Simulation summary

Crystal  Space group  Functional  Remark  Mean atomic volume [Å^3/atom]  measured
beta-Ti3Au  Pm-3n, no. 223  HSE06+D3  -  15.5  volume 16.54 Å³/atom (diffraction)
Li2Pd3B  P4332  BEEF-vdW  -  13.5  volume 12.83 Å³/atom (diffraction)
trigonal Li2ZrF6  -  DFT-PBEsol  -  11.1  volume 11.09 Å³/atom (diffraction)
skutterudite IrAs3  -  optB86b-vdW  -  19.5  volume 18.97 Å³/atom (diffraction)
orthorhombic GeS2  Fdd2, no. 43  HSEsol  it relaxed far from the starting structure  27.4  volume 24.82 Å³/atom (diffraction)
fcc Cu  -  hybrid DFT (HSE06)  -  12.0  volume 11.58 Å³/atom (diffraction)
inverse spinel CoFe2O4  Imma, no. 74  BEEF-vdW  -  10.6  -
K4Ge(P2S6)2  C2/c, no. 15  revPBE+D3  -  24.4  volume 25.91 Å³/atom (293 K, diffraction)
hexagonal graphite (C)  -  DFT (r2SCAN)  -  9.2  volume 8.82 Å³/atom (diffraction)
Ba3Cr2O8  R-3m, no. 166  BLYP  -  16.8  volume 15.74 Å³/atom (diffraction)
B4C  Cm, no. 8  DFT-PBE  -  7.3  -
gamma-CuI  F-43m  optB86b-vdW  -  27.3  volume 27.74 Å³/atom (diffraction)
tetragonal scheelite BiVO4  I4_1/a, no. 88  PBE+U  -  13.1  BiVO4 (Pbcn): volume 13.44 Å³/atom (diffraction)
cubic RbBH4  F-43m, no. 216  revPBE+D3  -  14.0  -
2-MnP4  -  revTPSS  -  14.3  volume 14.61 Å³/atom (diffraction)
CdSiP2 chalcopyrite  -  hybrid DFT (HSE06)  -  21.2  -
NdPO4  P21/c  optB88-vdW  -  12.4  volume 12.14 Å³/atom (diffraction)
lacunar spinel GaV4Se8  F-43m, no. 216  vdW-DF-cx  -  19.8  volume 20.02 Å³/atom (diffraction)
paramelaconite (Cu4O3)  -  BLYP  -  12.9  volume 12.09 Å³/atom (diffraction)
VMoO5  P4/n  PBE0  -  14.6  volume 13.30 Å³/atom (diffraction)
Pb2Nb2O3(SeO3)4  C2/c, no. 15  hybrid DFT (HSE06)  -  16.0  volume 15.45 Å³/atom (293 K, diffraction)
K2Te  Fm-3m  AM05  -  45.6  volume 45.15 Å³/atom (diffraction)
CsCl-type CsAu  Pm-3m, no. 221  LAK  -  42.1  volume 38.71 Å³/atom (diffraction)
BaCuSeF  P4/nmm  vdW-DF-cx  -  19.8  -